Calculated properties

## orthorhombic barium zinc chloride BaZnCl₄ (Pbcn, no. 60)
r²SCAN results
ΔH_f: -2.17 eV atom⁻¹

## Ca2IrB (R3m)
optB86b-vdW results
magnetic moment per atom: 0.00 μB/atom

## SrZn5 (P6/mmm)
r²SCAN results
mean atomic volume: 18.2 Å^3/atom
measured: SrZn5 (Pnma): volume = 19.59 Å³/atom (diffraction)

## monoclinic Ga₂Ge₂O₇ (C2/c, no. 15)
r²SCAN results
bulk modulus: 105 GPa

## cubic aluminum selenide Al₃Se₄ (P4̄3m, no. 215)
GGA-PBEsol results
ΔH_f: -0.64 eV atom⁻¹

## monoclinic barium lanthanum oxide Ba₃LaO₄ (C2/m, no. 12)
r²SCAN results
r2SCAN square-wire resistivity ρ (w = 8 nm, T = 300 K, any SOC correction included): 58.9 μΩ·cm
τ_Drude (300 K, r2SCAN, SOC-corrected where applicable): 11.9 fs
ρ_ph(77 K) from Ziman's formula (r2SCAN, with any SOC correction): 4.10 μΩ·cm
Drude plasma frequency from r2SCAN, SOC-corrected where applicable: 3.52 eV
r2SCAN phonon-limited temperature coefficient of resistivity α at room temperature with any correction for spin-orbit coupling: 0.385 % per K
ratio of the largest to the smallest principal resistivity: 1.19

## orthorhombic thulium tantalum boride TmTaB₄ (Pbam, no. 55)
r2SCAN, for the best-conducting or the mean polarisation results
remark: above a zero of ε1 at 0.98 eV that is too damped to count
energy of the lowest-lying plasmon mode for the most conducting or the mean polarization: 19.87 eV

## antiperovskite Sc₃InN (Pm3̄m, no. 221)
r2SCAN with the coupling to phonons results
electronic heat capacity coefficient calculated with r2SCAN, after any correction for spin-orbit interaction: 6.52 mJ/(mol K²)